Calculations on 1T-HfS2 (P-3m1) with DD-RSH-CAM yield a calculated largest spacing between adjacent energy levels near the Fermi level of 2.055 eV and a calculated E_gap (HOMO-LUMO) of 2.055 eV. In experiments on it, the band gap is 1.96 eV (1T octahedral layered).
Calculations on As3 Ga3 In2 Sb2 (I-4m2) with hybrid DFT (HSE06) yield a calculated largest spacing between adjacent energy levels near the Fermi level of 0.431 eV and a calculated E_gap (HOMO-LUMO) of 0.431 eV.
Calculations on neutral In on the Sb site (site 3 of 5) in In1 Sb5 Te9 (P3m1) (supercell of 45 atoms) with hybrid DFT (HSE06) yield a calculated largest spacing between adjacent energy levels near the Fermi level of 0.406 eV and a calculated E_gap (HOMO-LUMO) of 0.406 eV.
With B3LYP, we obtain for Pb incorporated on the Zn sublattice (site 2 of 2) in As2 Zn1 (P2_1/c) (on 1 of 8 sublattice sites) a calculated largest spacing between adjacent energy levels near the Fermi level of 0.858 eV and a calculated E_gap (HOMO-LUMO) of 0.858 eV. In experiments on undoped As2 Zn1 (P21/c), the band gap is 0.92 eV.
Calculations on Pb incorporated on the Al sublattice in Al1 In1 N4 Y2 (Pm) (on 1 of 4 sublattice sites) with DFT (r2SCAN) yield a calculated largest spacing between adjacent energy levels near the Fermi level of 0.681 eV and a calculated E_gap (HOMO-LUMO) of 0.000 eV.
Calculations on neutral H at an interstitial site in F3 Na2 O4 S1 V1 (P-1) (supercell of 44 atoms) with CAM-B3LYP (remark: doubtful) yield a calculated largest spacing between adjacent energy levels near the Fermi level of 3.537 eV.
With DFT (r2SCAN), we obtain for Al5 Ca4 Ni1 O13 (P-42c) (intermediate defect pair) a calculated largest spacing between adjacent energy levels near the Fermi level of 1.753 eV and a calculated E_gap (HOMO-LUMO) of 1.753 eV.
Calculations on Co incorporated on the Ru sublattice in Ba3 Ni1 O9 Ru2 (P-3m1) (on 1 of 4 sublattice sites) with HSE12 (remark: not the ground state; doubtful: the cell isn't fully relaxed) yield a calculated largest spacing between adjacent energy levels near the Fermi level of 0.811 eV, a calculated E_gap (HOMO-LUMO) of 0.000 eV, a net spin magnetization integrated over the cell of 15 μB and a largest local spin magnetic moment μ_spin of 3.029 μB.